r2SCAN+D4 run on ordered Sb2Se1.5Te1.5 (C2/m, #12), 2D form, 2L finished: hole effective mass (harmonic mean over directions) = 0.397 m_e
PBE run on fluorite-type CoSi2 finished: density of states N(E) averaged over approximately EF ± 0.4 eV = 0.349 states/eV per atom
PBE+D3(BJ) run on ordered Mo0.5W0.5S2 (C2/m, #12) finished: cell parameter a = 24.83 Å, lattice constant b = 3.153 Å, unit-cell edge length c = 5.461 Å, crystallographic density Dx = 6.498 g/cc, ⟨dNN⟩ = 2.402 Å, lattice parameter β (conventional cell) = 102.7 deg
HSE06 run on As2Se3 (R-3m), sheet, 2 layers finished: calculated Eg (direct) = 0.918 eV [experimental value: bulk As2Se3 (phase not stated): smallest direct gap 2.2 eV (single crystal, optical absorption and photoconduction)]
PBE run on Au3Zn (P-6m2) finished: atomic volume = 17.2 Å^3/atom [experimental value: Au3Zn (Cmce): volume 16.26 Å³/atom (diffraction)]
LDA run on LaHg2 (P6/mmm), (11-20) surface, 5.0 Å film finished: work function φ = 4.05 eV
MEAM (force field) run on CoNi2Al3 (P21/m) (remark: doubtful: it relaxed to a cell whose proportions differ from the given one's by over 8%) finished: bulk elastic modulus = 155 GPa
PBE run on hexagonal diamond Si (P63/mmc) finished: calculated Eg (direct) = 1.044 eV [experimental value: Si (Fd-3m): smallest direct gap 3.5 eV (single crystal, approximate)]
HSE06 run on ordered Ge0.5Si0.5O2(010) (P21212, #18), 7.0-Å-thick slab finished: calculated Eg (direct) = 4.471 eV
PBEsol+U run on Ba2PbTi3O9 (P3m1) (remark: doubtful: it includes the strain energy of another functional's geometry) finished: ΔH_mix relative to BaTiO3 (R3m) and PbTiO3 (R3m) = -0.634 meV/atom
PBE run on rocksalt PbTe, neutral lead monovacancy (VPb), Te-rich limit, 32-atom supercell finished: ΔEf = 1.33 eV
MACE-MPA-0 (machine-learned potential) run on Ba4S3O (Pm-3m, #221) finished: VRH shear modulus G = 25.86 GPa, E_VRH = 64.84 GPa, highest Γ-point phonon frequency of the simulation cell = 183.1 cm^-1, νH = 0.254, speed of sound (longitudinal, polycrystalline) = 4.216 km/s, vt (polycrystal) = 2.422 km/s
LDA run on roquesite (CuInS2) (remark: doubtful: it includes the strain energy of another functional's geometry) finished: formation enthalpy = -0.59 eV/atom [experimental value: formation enthalpy -221.7 kJ/mol]
r2SCAN run on In6P5As (C222, #21), gallium dopant on an indium site (GaIn) (next to 1 As and 3 P), on 1 of 12 sublattice sites finished: calculated max. energy gap near EF = 0.890 eV, calculated electronic gap between occupied and empty levels = 0.890 eV
r2SCAN+D3(BJ) run on ordered NbWS2.5Se1.5 (P3m1, #156) finished: density of states N(E) averaged over approximately EF ± 0.4 eV = 0.351 states/eV per atom
PBE+D3(BJ) run on ordered AlP0.5As0.25Sb0.25 (Cm, #8) finished: calculated band gap = 0.82 eV
PBEsol run on GaBN2 (P3m1, #156) finished: calculated band gap = 3.32 eV
PBE run on MgCd3S2Te2 (R3m), (11-20) surface, 6.5 Å film finished: ionization potential (IP) = 5.52 eV
PBE run on CoNiAl2(110) (P4/mmm, #123), 8.0-Å-thick slab finished: density of states N(E) averaged over approximately EF ± 0.2 eV = 0.623 states/eV per atom
PBEsol+D3(BJ) run on CuZnSTe(11-20) (R3m, #160), 7.6-Å-thick slab (remark: doubtful: it includes the strain energy of another functional's geometry) finished: specific surface energy = 0.75 J/m2
r2SCAN run on Hf2PS2Cl (Pm, #6) (remark: doubtful) finished: hole effective mass (harmonic mean over directions) = 0.506 m_e
PBE run on PbSnSSe (R3m), neutral H interstitial, 28-atom cell, from the pure elements (remark: doubtful) finished: ΔEf = 0.94 eV
LDA run on ordered InTe0.5Se0.5 (P1, #1), neutral tellurium monovacancy (VTe) (site 2 of 4), supercell size: 32 atoms, reference: pure elements (remark: doubtful: it includes the strain energy of another functional's geometry) finished: ΔEf = 1.50 eV
PBEsol run on CaFe2PAs(100) (I4mm, #107), 5.8-Å-thick slab (remark: doubtful) finished: work function φ = 4.13 eV